Calculated properties

Compound, Symmetry, System, Functional, Remark, Result, observed
Al3Cu, C2/m, uniaxial strain ε = +2.4% along [100], r²SCAN, -, average DOS within approximately ±0.2 eV of the Fermi level 0.338 states/eV per atom, -
O8Ti3Zr, C222, biaxially strained by +3% in the (010) plane, HSE, -, theoretical minimum direct band gap 3.417 eV, -
orthorhombic GeSe, -, -, HSE, -, theoretical E_gap 1.12 eV, band gap = 1.2 eV (optical)
LiNa3S4, P3m1, biaxially strained by +2% in the (0001) plane, GGA-PBEsol, -, lattice parameter along the a axis 4.432 Å; unit-cell edge length c 19.76 Å; density ρ 2.018 g cm⁻³; mean nearest-neighbour distance 2.504 Å; shortest center-to-vertex distance in the Na coordination polyhedron 2.778 Å; longest Na–X distance (X = first-shell neighbor) 2.937 Å, -
cubic perovskite HfO3Sr, -, -, RPBE, -, cell volume per atom 14.5 Å³ per atom, -
AsIn2N, P-4m2, biaxially strained by -3% in the (001) plane, PET-MAD-S 1.6 (machine-learned potential), -, strain energy 12.98 meV/atom; mean in-plane stress (negative in compression) -3.315 GPa, -
BeO4S, F-43m, -, r²SCAN, -, effective mass of electrons 0.69 m_0, -
hexagonal close-packed Ni, -, -, GGA-PBEsol, -, K0 226 GPa, "Ni (Fm-3m): bulk modulus = 183 GPa (polycrystal, 293 K)"
Co3Fe, Pmmm, -, GGA-PBEsol, -, lattice parameter along the a axis 2.468 Å; unit-cell edge length b 3.475 Å; unit-cell edge length c 4.936 Å; density ρ 9.125 g cm⁻³; mean nearest-neighbour distance 2.442 Å, -
Ba3SeTe2, P-6m2, -, MACE-MPA-0 (machine-learned potential), -, C44 18.69 GPa, -
Zr3CN2, C2/m, -, GGA-PBE, -, cell volume per atom 12.5 Å³ per atom, -
BSi3Y5, P6_3/mcm, -, PET-MAD-S 1.6 (machine-learned potential), without LO-TO splitting, highest-frequency Γ mode without LO–TO splitting 414 cm-1, -